Computed values

When orthorhombic calcium ruthenium oxide (Ca2RuO4) (Cmce) is calculated with optB88-vdW, the total magnetic moment per atom is 0.20 μ_B/atom.
When hexagonal MnPtGa (P6_3/mmc) (magnetic ordering: ferromagnetic) is calculated with DFT-PBEsol, the total magnetic moment per atom is 1.25 μ_B/atom. Experiment gives MnPtGa (Ni2In type, P63/mmc) a saturation moment per atom of 1.05 μB (powder, magnetometry).
We ran PET-OMat-S (machine-learned potential) on HfZr (P-6m2) (+3% biaxial strain in the (0001) plane) (remark: without LO-TO splitting) and found that its top zone-centre optical mode is 129 cm-1.
When LiAgH2O2 (Pma2) (at 6 GPa) is calculated with DFT-PBEsol (remark: doubtful), the lattice parameter c is 2.803 Å and the average nearest-neighbor distance is 1.360 Å.
When orthorhombic SrInPb intermetallic (Pnma) is calculated with DFT-PBEsol, the ΔHf is -0.46 eV/atom.
When HfWO5 (Pmn21) (+1% biaxial strain in the (100) plane) is calculated with DFT-r2SCAN, the elastic strain energy is 2.772 meV atom⁻¹ and the average in-plane stress (σxx + σyy)/2 (tensile > 0) is 3.329 GPa.
When rhombohedral GeTe is calculated with GW (G0W0@PBE), the computed direct band gap is 0.518 eV.
When tetragonal dysprosium nickel silicide (DyNi10Si2) (P4/nmm) is calculated with DFT-PBE, the ΔHf is -0.44 eV/atom.